{"formula": "hexagonal N1 Zr1", "sg": "P-6m2, #187", "xc": "SCAN", "remark": "doubtful: it includes the strain energy of another functional's geometry", "total-energy difference E − E_P63/mmc [meV/atom]": 359.9}
{"formula": "orthorhombic Ge2 Si2 Ti1 V1", "sg": "F222, #22", "xc": "r²SCAN", "formation enthalpy [eV atom⁻¹]": -0.34}
{"formula": "monoclinic O2 Sn1 Sr1", "sg": "P2_1/m, #11", "case": "+0.75% shear strain between [001] and [010]", "xc": "GGA-PBEsol", "CBM effective mass [m₀]": 0.95}
{"formula": "rock-salt RbBr", "case": "at 1 GPa", "xc": "DFT-LDA", "computed energy band gap [eV]": 3.98, "observed": "RbBr (rocksalt, Fm-3m) at ambient pressure: band gap 7.4 eV"}
{"formula": "epsilon-MoO3", "xc": "HSE06@PBE", "computed energy band gap [eV]": 3.35, "observed": "MoO3 (α): band gap 3.0 eV (approximate, reported values vary from 2.7 to 3.2 eV)"}
{"formula": "TaNb2CN2", "sg": "P-6m2", "xc": "DFT-LDA", "formation enthalpy [eV atom⁻¹]": -1.32}
{"formula": "tetragonal Li1 Mn2 O4 Sc1", "sg": "P4/mmm, #123", "xc": "GGA-PBE", "remark": "not the ground state", "net spin moment [μ_B/atom]": 0.80}
{"formula": "monoclinic Ge3 Ni3 Pt1 Si1", "sg": "Pm, #6", "xc": "GGA-PBE", "lattice constant a [angstrom]": 5.415, "lattice parameter b [angstrom]": 3.526, "c-axis lattice parameter [angstrom]": 5.952, "crystallographic density Dx [g/cm³]": 9.018, "mean distance to the closest neighbouring atom [angstrom]": 2.375, "lattice angle β of the conventional cell [degrees]": 90.44}
{"formula": "hexagonal Pb1 Te2 Zn1", "sg": "P-6m2, #187", "xc": "GGA-PBEsol", "remark": "doubtful: it includes the strain energy of another functional's geometry", "formation enthalpy [eV atom⁻¹]": -0.11}
{"formula": "trigonal C2 Si1 Ti1", "sg": "P3m1, #156", "case": "+1.2% biaxial strain in the (0001) plane", "xc": "RPBE", "remark": "doubtful", "CBM effective mass [m₀]": 0.31}
{"formula": "IrAl3", "sg": "R-3m", "case": "-0.8% uniaxial strain along [1-100]", "xc": "r²SCAN", "average transverse strain [%]": 0.162}
{"formula": "trigonal Al4 S1 Se1 Te2", "sg": "P3m1, #156", "case": "-3% biaxial strain in the (0001) plane", "xc": "B3PW91", "computed smallest direct gap [eV]": 2.494}
{"formula": "Pt2 Se6 Sn1", "case": "two-dimensional structure, +1% biaxial strain in its plane", "xc": "GGA-PBEsol", "E_vac − E_CBM [eV]": 4.45}
{"formula": "trigonal Mg1 O3 Zn2", "sg": "P3m1, #156", "xc": "DFT-LDA", "average volume per atom [Å3/atom]": 11.4}
{"formula": "tetrataenite (NiFe)", "case": "+0.5% biaxial strain in the (001) plane", "xc": "PW91", "net spin moment [μ_B/atom]": 1.63, "observed": "unstrained NiFe (alloy, Fm-3m): saturation moment per atom 1.64 μB (magnetic induction)"}
{"formula": "CuCd", "sg": "Pm-3m", "case": "+1% biaxial strain in the (001) plane", "xc": "GGA-PBEsol", "D(E) averaged from about 0.2 eV below to about 0.2 eV above EF [states/eV per atom]": 0.257, "average Fermi velocity [10⁵ m/s]": 14.01, "average of the two in-plane principal stresses (tension taken as positive) [GPa]": 0.686}
{"formula": "cubic Hg1 Li3", "sg": "Pm-3m, #221", "xc": "GGA-PBEsol", "bulk modulus K [GPa]": 27}
{"formula": "Na3BiFe2O6", "sg": "C2/m", "xc": "r²SCAN", "net spin moment [μ_B/atom]": 0.00}
{"formula": "monoclinic Mg1 Te3 Zn2", "sg": "Cm, #8", "case": "+3% uniaxial strain along [100]", "xc": "r²SCAN", "d_max from Mg to its first coordination shell [angstrom]": 2.819, "average transverse strain [%]": -0.912}
{"formula": "trigonal Se2 V1", "sg": "P-3m1, #164", "xc": "HSE", "remark": "not the ground state", "maximum local spin moment [μ_B]": 1.486}
{"formula": "monoclinic Bi3 Li2 Na1 S6", "sg": "C2/m, #12", "case": "+3% biaxial strain in the (010) plane, other dimensions held", "xc": "GGA-PBE", "computed smallest direct gap [eV]": 1.538}
{"formula": "orthorhombic Cr1 O6 Te1", "sg": "Amm2, #38", "xc": "TPSS", "computed energy band gap [eV]": 0.00}
{"formula": "B2 ScAl", "sg": "Pm-3m", "case": "-1% biaxial strain in the (001) plane", "xc": "PW91", "computed energy band gap [eV]": 0.00}
{"formula": "vacancy-ordered double perovskite Rb2TeCl6", "case": "-1.2% biaxial strain in the (001) plane", "xc": "PET-MAD-S 1.6 (machine-learned potential)", "average volume per atom [Å3/atom]": 30.0, "observed": "unstrained Rb2TeCl6 (Fm-3m): volume 29.66 Å³/atom (diffraction)"}
{"formula": "orthorhombic Co1 Mn1 Pd1 Pt1", "sg": "Pmm2, #25", "xc": "DFT-LDA", "remark": "not the ground state", "net spin moment [μ_B/atom]": 1.51}
{"formula": "PtSiCSn", "sg": "R3m", "case": "at 4 GPa", "xc": "rev-vdW-DF2", "lattice constant a [angstrom]": 3.087, "c-axis lattice parameter [angstrom]": 21.82, "crystallographic density Dx [g/cm³]": 9.788, "mean distance to the closest neighbouring atom [angstrom]": 2.085, "shortest Sn–neighbor distance in the first coordination shell [angstrom]": 2.231, "d_max from Sn to its first coordination shell [angstrom]": 2.231}
{"formula": "perovskite CaNiH3", "xc": "SevenNet-l3i5 (machine-learned potential)", "formation enthalpy [eV atom⁻¹]": -0.45}
{"formula": "tetragonal Hg1 Pb1 S2", "sg": "P-4m2, #115", "xc": "GGA-PBE", "average volume per atom [Å3/atom]": 31.5}
{"formula": "ZrSn3S8", "sg": "R-3m", "xc": "HSE03", "computed smallest direct gap [eV]": 1.399}
{"formula": "Cs2RbI3", "sg": "I4/mmm", "xc": "SevenNet-l3i5 (machine-learned potential)", "remark": "without LO-TO splitting", "highest optical phonon frequency at Γ [cm⁻¹]": 61}
{"formula": "hexagonal Ge1 Ni4 Sn1", "sg": "P-6m2, #187", "xc": "DFT-LDA", "D(E) averaged from about 0.2 eV below to about 0.2 eV above EF [states/eV per atom]": 0.616}
{"formula": "Pb2HfZrO6", "sg": "R3m", "case": "at 6 GPa", "xc": "SevenNet-0 (machine-learned potential)", "average volume per atom [Å3/atom]": 14.3}